Within PBE+U, hexagonal AlCo₄InO₇ (space group No. 194) is found to have a largest spin moment on one atom of 2.680 μB.

Within HSE06, rhombohedral Mn₂O₆TiZr (space group No. 146) (ε_biax = +2.4% in the (0001) plane) (remark: not the ground state) is found to have a largest spin moment on one atom of 4.566 μB.

monoclinic Li₂NiO₄Zr (space group No. 12) was studied in LDA, where its largest spin moment on one atom equals 1.494 μB.

rutile-type F₂V (ε_biax = +1% in the (001) plane) was studied in WC+U, where its largest spin moment on one atom equals 2.476 μB.

Within PBEsol, monoclinic Cd₂MnTe₄Zn (space group No. 8) (+2% uniaxial strain parallel to [100]) is found to have a largest spin moment on one atom of 4.210 μB, an energy relative to the unstrained cell of 1.964 meV/atom and a uniaxial stress, positive in tension of 1.024 GPa.

Co2OS (space group R-3m) (spins alternating (0001) planes) was studied in PBEsol, where its largest spin moment on one atom equals 1.635 μB and its energy relative to the ferromagnetic start equals -18.64 meV per Co atom.

tetragonal BaMnSb₂ (space group No. 139) (under an applied pressure of 1 GPa) was studied in PBEsol, where its largest spin moment on one atom equals 3.607 μB. As measured, BaMnSb2 (I4/mmm) has an ordered moment of 3.95 μB (for Mn, at 4 K, by neutron diffraction, on a single crystal).

Within LDA+U, rhombohedral GeMnO₃ (space group No. 148) (same cell size and shape as GeTiO₃) is found to have a largest spin moment on one atom of 3.103 μB. Experimentally, unstrained GeMnO3 (orthopyroxene (enstatite type), Pbca) has an ordered moment of 4.27 μB (for Mn, 1.1 K, second Mn sublattice, neutron diffraction).